First-principles data

1. SrCu4Sb2 (space group No. 166): r2SCAN formation energy -0.30 eV/atom
2. SnSiO4 (space group I41/amd): r2SCAN formation energy -2.30 eV/atom
3. Cs2LiInF6 (space group No. 225): r2SCAN formation energy -3.00 eV/atom
4. Na2MgSiS4 (space group Pc): G0W0 with the Bethe-Salpeter equation (from r²SCAN) energy of the lowest direct exciton by G0W0 and the Bethe-Salpeter equation 4.94 eV, calculated binding energy of the exciton that the optical gap counts 0.81 eV
5. KNi2S3 (space group No. 166): PBEsol, on the structure from r²SCAN electronic permittivity in PBEsol 12.92
6. RbNaZnTe2 (space group C2/m): r2SCAN volume 37.8 Å³/atom
7. TiSnPo (space group No. 129): r²SCAN+rVV10 formation energy -0.33 eV/atom
8. CuMn2InS4 (space group No. 6): r2SCAN volume 21.3 Å³/atom
9. rock salt LaS (space group No. 225): PBEsol, at 300 K with vibrations volume at 300 K with vibrations by PBEsol 24.69 Å³ per atom; vs measured: volume = 24.24 Å³/atom (diffraction)
10. GaPH2I2 (space group No. 20): r2SCAN formation energy -0.37 eV/atom
11. Sr3GeN (space group No. 62): r2SCAN net magnetic moment 0.00 μB/atom
12. K3Na5Ti4O12 (space group P1), gap: G0W0: the Bethe-Salpeter equation (on r²SCAN's bands) binding energy of the lowest singlet exciton by the Bethe-Salpeter equation 1.904 eV, height of the first bright exciton above the lowest singlet 112 meV, separation of the lowest singlet from the first that isn't dark 0.000 meV, total oscillator strength of the first bright exciton 0.11 per nm³, best-polarised oscillator strength of the first bright exciton 0.3 per nm³, height of the lowest singlet exciton above the lowest triplet 72.2 meV